With r2SCAN, we obtain for Ir$_{3}$Ti (0001) (#194) (8.8-Å-thick slab) a surface energy σ of 2.57 J m-2.

Calculations on a neutral Ir vacancy (V$_{Ir}$) in Al$_{5}$Ir (#140) (Al-rich environment, 48 atoms per supercell) with r²SCAN+SOC (remark: doubtful: it includes the strain energy of another functional's geometry) yield a defect formation energy of 1.59 eV.

Calculations on NbRbFr$_{2}$Te$_{4}$ (#121) with HSE06 yield a calculated largest spacing between adjacent energy levels near the Fermi level of 1.935 eV and a calculated energy separation between the highest filled and lowest empty states of 1.935 eV.

Calculations on Pt$_{3}$Rh$_{5}$ (#123) with HSE06 yield a mean density of states in a window of roughly ±0.2 eV centred on E$_{F}$ of 1.080 states/eV per atom.

Calculations on the neutral H interstitial (H$_{i}$) in Al$_{5}$RhLa (#123) (supercell size: 28 atoms) with r²SCAN+SOC yield a mean density of states in a window of roughly ±0.4 eV centred on E$_{F}$ of 0.284 states/eV per atom.

With HSE06, we obtain for the neutral C interstitial (C$_{i}$) in AgAuSb (#216) (24-atom cell, chemical potentials of the pure elements) (remark: doubtful: it includes the strain energy of another functional's geometry) a defect formation energy of 5.76 eV.

Calculations on Cd incorporated on the Ga sublattice (Cd$_{Ga}$) in GaAgSe$_{2}$ (#115) (1 out of 8) with LDA (remark: doubtful: it includes the strain energy of another functional's geometry) yield a ΔE$_{sub}$ of 0.58 eV.

Calculations on the (110) surface of Sn3GeSe4 (P2/c) (10.5 Å film) with rMS-RPBEl (remark: doubtful: it includes the strain energy of another functional's geometry) yield a surface energy σ of 0.08 J m-2.

With HSE06, we obtain for AlCuCoRu (110) (#216) (8.2-Å-thick slab) a total magnetic moment per atom of 0.64 μB per atom.

With r2SCAN, we obtain for ZnHg$_{3}$Te$_{4}$ (11$\bar{2}$0) (#160) (6.8-Å-thick slab) an electron affinity (EA) of 3.99 eV.

With r2SCAN, we obtain for a neutral Pb vacancy (V$_{Pb}$) in PbKP (#186) (24-atom cell, chemical potentials of the pure elements) a defect formation energy of 2.86 eV.

Calculations on Sb substituting for Te in BeZn3Te4 (P-43m) (1 in 16) with r2SCAN yield a lattice parameter a of 5.995 Å, a mean distance between the dopant and its 4 nearest neighbours of 2.540 Å and a per-atom volume change ΔV/V$_{0}$ of -0.258 %.

Calculations on In$_{5}$Al$_{3}$P$_{8}$ (#12) with PET-OMat-S (machine-learned potential) yield an elastic-constant Debye temperature T$_{D}$ of 256.4 K.

With HSE06, we obtain for Pd2Ni2AsP (P4mm) a mean density of states in a window of roughly ±0.4 eV centred on E$_{F}$ of 0.479 states/eV per atom.

With HSE06, we obtain for a neutral Ti-on-Te antisite in TiSbTe (C2/m) (30-atom cell) (remark: doubtful: the average over energy may be far from the value at the Fermi level itself, and can even change the other way) a mean density of states in a window of roughly ±0.4 eV centred on E$_{F}$ of 0.259 states/eV per atom.

Calculations on Cr$_{2}$CaSe$_{4}$ (#10) with r2SCAN yield a lattice parameter a of 6.394 Å, a unit-cell parameter b of 3.782 Å and a unit-cell parameter c of 6.950 Å.

Calculations on Zn incorporated on the Ni sublattice (Zn$_{Ni}$) in NiZr$_{2}$LaN$_{4}$ (#63) (1 out of 4) with PET-OMat-S (machine-learned potential) yield a ΔE$_{sub}$ of -0.02 eV.

With HISS, we obtain for Zn$_{2}$Ag$_{2}$Sr (100) (#129) (4.5-Å-thick slab) a calculated band gap of 0.00 eV.

With PET-MAD-S 1.6 (machine-learned potential), we obtain for a neutral Ag vacancy (V$_{Ag}$) in In$_{8}$AgCa$_{2}$ (#123) (44-atom cell, chemical potentials of the pure elements) a defect formation energy of 0.36 eV.

Calculations on K$_{2}$Fr$_{4}$ICl$_{5}$ (#164) with PET-MAD-S 1.6 (machine-learned potential) yield an elastic-constant Debye temperature T$_{D}$ of 110.3 K.

Calculations on a neutral Ga vacancy (V$_{Ga}$) (5-fold site) in Ga$_{9}$Pt$_{2}$Ca$_{3}$ (#12) (28-atom cell, chemical potentials of the pure elements) with r²SCAN+SOC (remark: doubtful: it includes the strain energy of another functional's geometry) yield a defect formation energy of 1.23 eV.

Calculations on Zn$_{2}$RuY (100) (#139) (6.0-Å-thick slab) with HSE06 yield an electron work function of 4.15 eV.

With MACE-MPA-0 (machine-learned potential), we obtain for CaNi2Ga (P63/mmc) a cell volume per atom of 18.3 Å³ per atom.

With HSE06, we obtain for Cu$_{3}$TlS$_{2}$ (#12) (remark: doubtful: it includes the strain energy of another functional's geometry) a ΔE$_{f}$ of -0.32 eV/atom. In the lab, it shows a formation enthalpy of -159 kJ/mol (298 K, EMF).

Calculations on a neutral Cs vacancy in Cs2SrMgBi2 (P-4m2) (24-atom cell, from the pure elements) with HSE06 (remark: doubtful: it includes the strain energy of another functional's geometry) yield a defect formation energy of 2.18 eV.

With PBEsol, we obtain for Mn3Co5Ni2 (P4/mmm) (remark: not the ground state) a mean density of states in a window of roughly ±0.2 eV centred on E$_{F}$ of 1.375 states/eV per atom, a DOS spin polarization near E$_{F}$ of -5.15 % and a largest atomic spin magnetic moment of 1.647 μ_B.

Calculations on Zn$_{3}$AuCaSr (#8) with PET-OMat-S (machine-learned potential) (remark: doubtful: the cell and its end members may not have kept one structure) yield a ΔH$_{mix}$ relative to Ca$_{2}$AuZn$_{3}$ (Cm) and Sr$_{2}$AuZn$_{3}$ (Cm) of 12.29 meV per atom.

Calculations on Al$_{2}$BPAs$_{2}$ (#156) with HSE06 (remark: doubtful: it includes the strain energy of another functional's geometry) yield a ΔE$_{f}$ of -0.23 eV/atom.

Calculations on Hf2TaAu (P4/mmm) with r2SCAN yield a mean density of states in a window of roughly ±0.2 eV centred on E$_{F}$ of 0.787 states/eV per atom and a Fermi velocity averaged over the Fermi surface of 4.230 10⁵ m/s.

Calculations on AlZn$_{2}$Pd$_{6}$La$_{3}$ (#164) with PBEsol yield a cell volume per atom of 19.9 Å³ per atom.

Calculations on Hf incorporated on the Y sublattice (Hf$_{Y}$) in Ni$_{5}$YB$_{2}$ (#71) (1 out of 4) with MACE-MPA-0 (machine-learned potential) yield a ΔE$_{sub}$ of 0.18 eV.

Calculations on A15 Cr (001) (12.9-Å-thick slab) with vdW-DF3-opt2 yield an electron work function of 5.07 eV. When Cr (Im-3m) is measured, the work function is 4.4 eV (photoelectric).